Simulation summary

With MACE-MPA-0 (machine-learned potential), we obtain for wurtzite BeO (space group P6_3mc) a V/N of 7.1 Å³/atom. Experimentally, BeO (P63mc) has a volume of 6.90 Å³/atom (diffraction). Calculations on HgIn (space group R-3m) with PET-OMAD-S (machine-learned potential) yield a V/N of 24.5 Å³/atom. Experiment gives HgIn (R-3m) a volume of 24.25 Å³/atom (diffraction). Calculations on Pb6HgZnSe8 (space group P2/m) (+1.2% biaxial strain in the (001) plane) with GFN1-xTB (tight binding) yield a V/N of 25.3 Å³/atom. Calculations on RuNi (space group R-3m) with DFT (PBE) yield a V/N of 12.5 Å³/atom. Calculations on Sc3YIn2Al3N9 (space group P31m) with SevenNet-0 (machine-learned potential) yield a V/N of 11.3 Å³/atom. With DFT (PBE), we obtain for Sr2AlTaO6 (space group C2/m) (ε_[010] = +1.5%, uniaxial) a V/N of 12.3 Å³/atom. Calculations on Sr2SnTiO6 (space group P4/mmm) (initial space group P4mm) with SevenNet-0 (machine-learned potential) yield a V/N of 13.1 Å³/atom. With DFT (PBE), we obtain for CoNiGe2 (space group Pmc2_1) ((100) plane strained biaxially by -1%) a V/N of 13.4 Å³/atom. Calculations on ScAl3O6 (space group R3) (ε_[0001] = +2.4%, uniaxial) with MACE-MPA-0 (machine-learned potential) yield a V/N of 9.6 Å³/atom. With GFN1-xTB (tight binding), we obtain for W4SSe7 (space group P3m1) a V/N of 18.6 Å³/atom. Calculations on rock-salt BaSe with r2SCAN meta-GGA yield a V/N of 36.7 Å³/atom. Experimentally, it has a volume of 35.94 Å³/atom (diffraction). With r2SCAN meta-GGA, we obtain for trigonal Te (space group P3221) a V/N of 36.1 Å³/atom. As measured, Te (P3221) has a volume of 33.77 Å³/atom (diffraction). With DFT (PBEsol), we obtain for SnSi2O6 (space group C222) (ε_[010] = +1%, uniaxial) a V/N of 16.3 Å³/atom. With MACE-MPA-0 (machine-learned potential), we obtain for BAl2As3 (space group P3m1) a V/N of 20.5 Å³/atom. Calculations on β-cristobalite SiO2 (space group Fd-3m) ((111) plane strained biaxially by -0.5%) with Tersoff (force field) yield a V/N of 18.1 Å³/atom. Experimentally, unstrained SiO2 (Fd-3m) has a volume of 15.04 Å³/atom (diffraction). With DFT (PBE), we obtain for TiZrC2 (space group R-3m) a V/N of 11.6 Å³/atom. With EAM (force field), we obtain for TaWMo2 (space group P2/m) ((001) plane strained biaxially by -2%) a V/N of 15.9 Å³/atom. With MACE-MPA-0 (machine-learned potential), we obtain for Cs2SrV4O12 (space group P4/mmm) (external pressure of 6 GPa) a V/N of 17.8 Å³/atom. When Cs2SrV4O12 (P4/mmm) at ambient pressure is measured, the volume is 18.41 Å³/atom (diffraction). With DFT (PBE), we obtain for PtMgSe2 (space group C2/m) a V/N of 21.7 Å³/atom. Calculations on Sr3CuFe2O6 (space group P4/mmm) with MACE-MPA-0 (machine-learned potential) yield a V/N of 14.2 Å³/atom. With PET-OMat-S (machine-learned potential), we obtain for Li4WO4 (space group I4/m) (ε_[100] = -1.5%, uniaxial) a V/N of 10.7 Å³/atom. With WC, we obtain for Cu2CN2 (space group I4/mmm) (-2.25% biaxial strain in the (100) plane) a V/N of 11.8 Å³/atom. Calculations on α-SnO (space group P4/nmm) ((001) plane strained biaxially by +1.2%) with PBE+D3(BJ) yield a V/N of 17.8 Å³/atom. As measured, unstrained SnO (P4/nmm) has a volume of 17.48 Å³/atom (diffraction). With DFT (PBEsol), we obtain for BaSrZr2O6 (space group Pmm2) (-3% uniaxial strain along [100]) a V/N of 14.2 Å³/atom. With SCAN, we obtain for SrZrO2Se (space group P4/mmm) a V/N of 18.9 Å³/atom. Calculations on TiSiO4 (space group Cmmm) with TPSS yield a V/N of 9.3 Å³/atom. Calculations on TaWRu3Co3 (space group P4mm) ((001) plane strained biaxially by +1.5%) with revTPSS yield a V/N of 13.0 Å³/atom. With MACE-MPA-0 (machine-learned potential), we obtain for Ta3Ti2C5 (space group C2/m) a V/N of 10.8 Å³/atom. With r2SCAN meta-GGA, we obtain for TaW3Ag (space group Cm) (ε_[001] = -1%, uniaxial) a V/N of 16.4 Å³/atom. With PET-MAD-S 1.6 (machine-learned potential), we obtain for Ir2PtPdSi4 (space group Pm) ((001) plane strained biaxially by -1.6%) a V/N of 14.3 Å³/atom. With DFT (PBE), we obtain for ZrNiCu (space group P-62m) a V/N of 15.1 Å³/atom. With PET-OMat-S (machine-learned potential), we obtain for NbZrCN (space group P4/mmm) (external pressure of 8 GPa) a V/N of 11.5 Å³/atom.